First-principles data

We ran GGA-PBE on the (100) ZrTi3O8 surface (Cmmm) (9.9 Å slab) and found that its ionisation energy is 7.33 eV.
We ran PBEsol+D3(BJ) on the point defect In_Al (q = 0) (site 2 of 3) in In2GaAl3N6 (P3m1) (relative to the pure elements, supercell of 36 atoms) (remark: doubtful: it includes the strain energy of another functional's geometry) and found that its E_f is 2.29 eV.
We ran PET-OMat-S (machine-learned potential) on the (11-20) Na2MnN2 surface (P-3m1) (4.5 Å slab) and found that its surface energy is 0.17 J m-2.
When YScIn2N4 (C2/m) is calculated with GGA-PBEsol, the closest atom–atom distance is 2.274 Å.
We ran GGA-PBEsol on the (11-20) Ge3Si surface (P3m1) (11.8 Å thick hydrogen-passivated film) and found that its ionisation energy is 4.38 eV.
When the point defect Se_Te (q = 0) (site 1 of 3) in Mo2SeTe3 (P-3m1) (simulation box of 36 atoms) is calculated with rev-vdW-DF2, the mean outward displacement of first-shell atoms from the defect site is -0.060 Å and the maximum host-atom displacement is 0.060 Å.
When BaSr3Zr4O12 (Pm) is calculated with rigid-ion Morse (force field) (remark: doubtful), the mixing energy relative to SrZrO3 and BaZrO3 in the Pnma structure is 8.238 meV/atom.
When the (100) surface of ZrTiGe2Si2 (C2) (8.7 Å film) is calculated with MACE-MPA-0 (machine-learned potential), the surface energy is 1.44 J m-2.
We ran GGA-PBE on the (110) surface of 3C-SiC (F-43m) (6.2 Å film, hydrogen-capped) and found that its electron affinity is 2.46 eV.
We ran AM05 on the point defect Zn_Co in fluorite-type cobalt disilicide (1-in-8 replacement) and found that its ΔE_sub is 2.42 eV.
When the (11-20) surface of Zn2SeTe (P3m1) (8.4 Å film) is calculated with r²SCAN, the theoretical lowest direct bandgap is 2.410 eV. As measured, bulk ZnSe0.5Te0.5 (alloy, F-43m) has a band gap of 2.12 eV.
We ran HSE06 on a sheet of TiZrSnS6 and found that its ionisation energy is 6.89 eV.
We ran GFN1-xTB (tight binding) on SnGe2Si5 (Amm2) and found that its polycrystalline transverse sound velocity is 3.058 km/s and its elastic Debye temperature θD is 355.2 K.
When CaGeSi (R3m) is calculated with PET-OMat-S (machine-learned potential), the volume per atom is 23.5 Å^3/atom.
We ran GGA-PBE on Mn3VIn2B4 (Cm) (remark: doubtful) and found that its volume per atom is 10.9 Å^3/atom.
We ran r2SCAN+rVV10 on the (10-10) anti-NiAs-type niobium(III) nitride surface (10.1 Å slab) (remark: doubtful: it includes the strain energy of another functional's geometry) and found that its surface energy is 2.49 J m-2.
We ran GGA-PBEsol on the (001) tricobalt boride surface (Pnma) (10.9 Å slab) and found that its mean NN distance is 1.978 Å, its slab thickness between the outermost nuclei is 9.739 Å and its closest atom–atom distance is 1.910 Å.
We ran GGA-PBEsol on lithium zinc orthogermanate (C2/m) and found that its incompressibility is 120 GPa.
We ran PET-OMat-S (machine-learned potential) on CsRbPt3S4 (Fmm2) and found that its volume per atom is 27.7 Å^3/atom.
When H2CrO2 (Cmc21) is calculated with rVV10 (remark: not the ground state), the maximum local spin moment is 2.988 μ_B.
When Hf2CN (C2/m) is calculated with LDA, the density is 13.74 g/cc, the mean NN distance is 2.235 Å, the unit-cell edge length a is 12.05 Å, the cell length b is 3.158 Å, the cell length c is 7.661 Å and the cell angle beta (conventional cell) is 107.6 deg.
We ran PBEsol+D3 on the (110) surface of ZnO (F-43m) (6.4 Å film) and found that its electron affinity is 4.30 eV. When ZnO (hexagonal, P63mc) is measured, the electron affinity is 4.57 eV.
We ran PW91 on the point defect Ga_Si (site 1 of 2) in α-trisilicon tetranitride (P31c) (1-in-12 replacement) (remark: doubtful) and found that its net spin magnetisation per cell is 0.498 μ_B and its maximum local spin moment is 0.094 μ_B.
We ran GGA-PBEsol on the (110) NbTaC2 surface (P4/mmm) (9.0 Å slab) and found that its DOS within ~0.2 eV of EF is 0.418 states/eV per atom.
We ran r²SCAN on IrCoNiAl3 (P4mm) and found that its DOS within ~0.4 eV of EF is 0.300 states/eV per atom, its spin polarization near the Fermi level is 20.30 % and its maximum local spin moment is 0.781 μ_B.
We ran GGA-PBEsol on ε-lutetium sesquisulfide and found that its unit-cell edge length a is 6.668 Å, its cell length c is 18.02 Å, its density is 6.408 g/cc, its mean NN distance is 2.628 Å and its closest atom–atom distance is 2.628 Å. Experimentally, it has a = 6.722, c = 18.16 Å (ε, Al2O3 structure) and a density of 6.26 g/cm³ (corundum).
We ran GGA-PBEsol on Be6Te5S (Cm) and found that its static k value is 8.6.
We ran GGA-PBEsol on the (100) V2Al5 surface (P4/mbm) (13.4 Å slab) and found that its surface energy is 2.13 J m-2.
We ran SevenNet-l3i5 (machine-learned potential) on HfNbC2 (P-6m2) (remark: without LO-TO splitting) and found that its highest Γ-point phonon frequency is 741 1/cm.
When the (11-20) caesium hexafluorobismuthate surface (R-3) (12.4 Å slab) is calculated with PBE+D3(BJ), the theoretical band gap is 2.66 eV.
We ran optB88-vdW on the point defect Va_N (q = 0) (next to 3 Hf and 3 Ti) in HfZrTiN3 (P3m1) (relative to the pure elements, supercell of 24 atoms) (remark: doubtful: it includes the strain energy of another functional's geometry) and found that its E_f is 3.61 eV.
When La2Sb (I4/mmm) is calculated with revPBE, the theoretical band gap is 0.00 eV. When La2Sb (I4/mmm) is measured, the band gap is 0 eV (a metal, no gap).